Within SCAN, orthorhombic LaInO3 is found to have a mean atomic volume of 14.0 Å³ per atom. In the lab, it shows a volume of 13.97 Å³/atom (295 K, diffraction).
monazite-type PbCrO4 was studied in r²SCANh, where its unit cell dimension a equals 6.796 Å, its b-axis lattice constant equals 7.424 Å, its c-axis length equals 8.741 Å and its ∠(a, c) equals 127.18 °. As measured, it has b = 7.406 Å (4.5 K, time-of-flight neutron powder diffraction, on the paper's own axes).
antiferroelectric orthorhombic PbHfO3 was studied in DFT (r2SCAN), where its optical permittivity ε_opt equals 5.48.
Within hybrid DFT (HSE06), NaAl11O17 [P63/mmc] is found to have a mean atomic volume of 10.5 Å³ per atom. Experiment gives NaAl11O17 (P63/mmc) a volume of 10.53 Å³/atom (diffraction).
trigonal PtSe2 [P-3m1] was studied in B3LYP (remark: it relaxed far from the starting structure), where its frequency of the highest optical mode at Γ with LO–TO splitting equals 231 cm⁻¹.
perovskite KCuF3 [I4/mcm] was studied in AM05, where its Cu spin magnetic moment ms equals 0.53 μ_B. In the lab, it shows an ordered moment of 0.48 μB (polytype a, for Cu).
orthorhombic Sr2Si5N8 [Pmn21] was studied in r²SCAN+rVV10, where its calculated Eg^dir equals 3.70 eV. When it is measured, the optical gap is 4.4 eV (approximate, reflection spectrum).
fluorite-type SrCl2 [Fm-3m] was studied in DFT (r2SCAN), where its static εr equals 7.3. Experimentally, it has a static permittivity of 9.2 (at 3.75 MHz).
Within r²SCANh, LiF (remark: without LO-TO splitting) is found to have a highest phonon wavenumber at q = 0 (without LO–TO splitting) of 322 cm⁻¹. In the lab, it shows a highest zone-centre phonon of 305.2 cm⁻¹.
Within HSE06+D3, 3R-ZrCl2 is found to have a calculated Eg^dir of 2.09 eV.
Fe2P-type Pt2Ge [P-62m] was studied in revPBE, where its unit cell dimension a equals 6.840 Å and its c-axis length equals 3.569 Å. Experiment gives it a = 6.683, c = 3.527 Å (Fe2P type).
Within HSE06+D3, monoclinic NaCeP2Se6 [P21/c] is found to have a calculated band gap Eg of 2.90 eV.